When EuIrAl4Si2 [P4/mmm] is calculated with DFT-HSE06, the density of states within about 0.4 eV of the Fermi level is 0.202 states/eV per atom, the spin polarisation near the Fermi level is 6.31 % and the largest spin moment on one atom is 6.931 μB.

When Hg8Zn4Se6TeS5 [Cm] is calculated with PET-MAD-S 1.6 (machine-learned potential), the bulk modulus is 52 GPa.

When Hf substituting for V in VMo [Pm-3m] (1 in 16) is calculated with DFT-r2SCAN, the density of states within about 0.4 eV of the Fermi level is 0.868 states/eV per atom.

When a neutral aluminum-on-hafnium antisite (Al_Hf) in Hf2AlN MAX phase [P6_3/mmc] (simulation box of 32 atoms) is calculated with r2SCAN+SOC, the density of states within about 0.4 eV of the Fermi level is 0.318 states/eV per atom.

We ran DFT-PBEsol on a (100) film of HfPt2Cu (about 8 Å thick ({110} on the underlying tetragonal axes), with Li for the outermost Cu) and found that its mean distance to the nearest neighbour is 2.742 Å, its height between the outermost atoms is 7.400 Å and its distance from a replaced site to the nearest atom of the rest of the film is 2.953 Å.

When a neutral gallium-on-phosphorus antisite (Ga_P) in CuPt-ordered GaP0.5As0.5 (28-atom supercell, elemental reference states) is calculated with PBEsol+D3(BJ), the formation energy is 2.41 eV.

When the neutral tellurium vacancy (V_Te) (next to 1 Pt and 2 Sn) in Sn3PtS6Te2 [Cm] (24-atom supercell, elemental reference states) is calculated with DFT-PBEsol, the formation energy is 0.96 eV.

We ran DFT-r2SCAN on the (100) surface plane of Lu2Au2In [P4/mbm] (7.7-Å-thick slab) and found that its surface energy is 1.39 J/m².

When the (100) surface of Sr2TiPtO6 [I4/m] (8.2 Å film) is calculated with DFT-r2SCAN, the electron affinity is 5.30 eV.

We ran rVV10 on a strontium atom occupying a tantalum lattice site (Sr_Ta) in 2Ha-TaSe2 (substituted fraction x = 1/8) and found that its substitution energy is 1.18 eV.

We ran DFT-PBEsol on Ni2CuAl2 [R3m] and found that its density of states within about 0.4 eV of the Fermi level is 0.557 states/eV per atom.

When the (100) surface plane of Y3Cu2 [Cmmm] (8.9-Å-thick slab) is calculated with MS0, the work function is 3.13 eV.

We ran r2SCAN+rVV10 on a ruthenium atom occupying an iron lattice site (Ru_Fe) in Sr3HfFe2O9 [P-3m1] (substituted fraction x = 1/6) (remark: doubtful: the cells may differ in a second way, such as a distortion that only some of them made, so their differences needn't come from the stated change) and found that its calculated gap between filled and empty levels is 0.430 eV.

We ran DFT-r2SCAN on the (100) surface of BeAg2SnTe4 [I-42m] (15.1 Å film) and found that its ionization energy is 4.98 eV.

We ran DFT-HSE06 on a (110) slab of Nb4VC5 (around 9 Å thick, {321} surface in the parent cubic setting) and found that its calculated band gap is 0.00 eV.

We ran DFT-r2SCAN on the (100) surface plane of Ta4AlGe [I422] (12.5-Å-thick slab) and found that its calculated band gap is 0.00 eV.

When the (10-10) surface of Pd3Au3Ga2 [P-62m] (18.3 Å film) is calculated with DFT-r2SCAN, the density of states within about 0.2 eV of the Fermi level is 0.381 states/eV per atom.

We ran HISS+SOC on the (110) surface of GaAlSb2 [I-42d] (13.0 Å film) and found that its ionization energy is 5.14 eV.

We ran DFT-HSE06 on a manganese atom occupying an iron lattice site (Mn_Fe) in Fe2Co3Pt4 [C2/m] (25% Mn doping) and found that its density of states within about 0.4 eV of the Fermi level is 0.330 states/eV per atom, its spin polarisation near the Fermi level is -30.13 %, its net spin moment of the cell is 29.73 μB and its largest spin moment on one atom is 4.221 μB.

We ran DFT-PBEsol on a manganese atom occupying a sodium lattice site (Mn_Na) in juangodoyite Na2CuC2O6 [P2_1/c] (substituted fraction x = 1/8) and found that its substitution energy is 1.95 eV.

We ran MACE-MPA-0 (machine-learned potential) on Fe4Sb4SeS3 [P1] and found that its bulk modulus is 120 GPa.

When a tantalum atom occupying a silver lattice site (Ta_Ag) in beta-AgAlO2 (substituted fraction x = 1/8) is calculated with DFT-r2SCAN, the calculated widest gap near the Fermi level is 0.296 eV and the calculated gap between filled and empty levels is 0.296 eV. Measurements on undoped AgAlO2 (Pna21) find a band gap of 2.83 eV.

When a neutral Bi interstitial in Sr8ZnBi5 [I-4] (28-atom cell) is calculated with r2SCAN+SOC (remark: doubtful: a label or description may not fit the structure that was computed), the density of states within about 0.4 eV of the Fermi level is 0.246 states/eV per atom.

When the (110) surface of CsAlSe2 [Ama2] (13.8 Å film) is calculated with DFT-HSE06, the mean distance to the nearest neighbour is 2.648 Å, the distance between the film's outermost nuclei is 13.02 Å and the shortest distance between two atoms is 2.206 Å.